First-principles data

KVO3 in Pbcm
functional: r²SCAN0
calculated E_g (direct): 5.88 eV
lab value: band gap 3.1 eV (powder, 295 K, diffuse reflectance)

antifluorite K₂Te
functional: r²SCAN+rVV10
V/N: 44.6 Å³/atom
lab value: volume 46.50 Å³/atom (diffraction)

rhombohedral MnBi₂Te₄ in R-3m, No. 166
functional: vdW-DF3-opt2
Mn spin moment: 4.19 μB
lab value: ordered moment 4.04 μB (for Mn, 10 K, neutron powder diffraction)

rutile-type FeF₂
functional: revTPSS
bulk modulus B: 101 GPa
lab value: bulk modulus 100 GPa (rutile, single crystal, 298 K, isothermal, K' fixed at 4.65, X-ray diffraction compression)

zincblende CdTe
functional: BEEF-vdW
modulus of elasticity in shear (isotropic): 12.2 GPa
E (polycrystalline average): 32.5 GPa
effective isotropic Poisson ratio: 0.332
C11: 42.2 GPa
C12: 27.1 GPa
C13: 27.1 GPa
lab value: shear modulus 14.2 GPa, Young's modulus 37 GPa (zincblende), Poisson's ratio 0.4, C11 55.7 GPa (zincblende, 77 K), C12 36.81 GPa (zincblende, 298 K)

Ni3S2 in R32
functional: BLYP
Ni spin moment: 0.00 μB

cubic Al₃Sc₂Y₃O₁₂ in Ia-3d, No. 230, on the r2SCAN structure
functional: G0W0 and the Bethe-Salpeter equation, for the lowest exciton, which may be dark or indirect
calculated optical bandgap (E_g^opt): 6.39 eV
lab value: band gap 6.0 eV (garnet, 298 K)

chalcopyrite SnZnAs₂ in I-42d, No. 122
functional: vdW-DF-cx
ΔH_f: -0.14 eV atom⁻¹
lab value: formation enthalpy -58.6 kJ/mol